the (112̄0) HgCd₂SeTe₂ surface [P3m1] (4.5 Å film) was studied in HSE, where its computed smallest direct gap equals 2.360 eV. Within r²SCAN, a neutral P-on-As antisite in In4N2PAs [I-42m] (32-atom cell, from the pure elements) is found to have a defect formation energy of -0.17 eV. Within GGA-PBE, a chromium substitutional on rhenium (Cr(Re)) in titanium rhenium boride (Ti₂ReB₂) [P4/mbm] (1 in 6) is found to have a density of states within about 0.4 eV of the Fermi level of 0.330 states/eV per atom. T′-La2CuO4 [I4/mmm] was studied in PBEsol+D3(BJ), where its computed band gap equals 0.00 eV. Within HSE06@PBE, a sheet of Sn2SiGeSe2S6 is found to have an electron affinity of 5.54 eV. Within GGA-PBE, a neutral germanium vacancy defect (Vac(Ge)) in GeAlAsSe [P4/mmm] (32-atom cell) is found to have a mean outward shift of the defect site's first shell of neighbours of 0.027 Å and a largest shift of a host atom of 0.168 Å. Within r²SCAN, the (0 1 0) nickel monosilicide surface [Pmmn] (9.8 Å film) is found to have a density of states within about 0.2 eV of the Fermi level of 0.338 states/eV per atom. Within GGA-PBEsol, ordered Sn₀.₂₅Si₀.₇₅ [P2/m] is found to have an energy of formation of 0.11 eV per atom. Within WC, a (110) thin film of Mn-Ni compound MnNi₂ (about 8 Å thick) is found to have a density of states within about 0.2 eV of the Fermi level of 1.176 states/eV per atom, a spin polarisation near the Fermi level of -13.92 % and a largest spin moment on one atom of 3.767 μB. Sb substituting for S (next to 3 Hf) in HfSnS2Se2 [P3m1] (1 in 8) was studied in r2SCAN+rVV10 (remark: doubtful: it includes the strain energy of another functional's geometry), where its substitution energy equals 3.51 eV. Within GGA-PBEsol, a (1 0 0) slab of Co-Cu compound CoCu₄ [C2/m] (10.9 Å film) is found to have a density of states within about 0.2 eV of the Fermi level of 0.820 states/eV per atom, a spin polarisation near the Fermi level of -56.38 % and a largest spin moment on one atom of 1.556 μB. Experimentally, bulk SiO2 (P42/mnm) has an optical gap of 8.75 eV (single crystal, 290 K, optical absorption threshold). A (0001) slab of quartz (silicon(IV) oxide) [P3₁21] (9.2 Å film) was studied in GGA-PBE, where its computed smallest direct gap equals 3.612 eV. Within r²SCAN, SnNbS₂Se₂ [Pmm2] is found to have a computed band gap of 0.00 eV. the (0 0 1) orthorhombic tritantalum pentanitride surface (10.3 Å film) was studied in GGA-PBE, where its surface energy equals 1.60 J/m². As measured, SnS (Pnma) has a bulk modulus of 36.6 GPa (synchrotron powder XRD under pressure). rock-salt SnS [Fm-3m] was studied in SevenNet-0 (machine-learned potential), where its bulk modulus equals 53 GPa. A (112̄0) slab of Ni-Ag-In compound NiAgIn₃ [P3m1] (4.6 Å film) was studied in GGA-PBE, where its surface energy equals 0.59 J/m².